How well do first-principles methods describe Cs2Zr(IO3)6 (R-3)?

Volume. Calculations give 17.79 Å³/atom with r2SCAN meta-GGA. In the lab it is 17.35 Å³/atom (diffraction).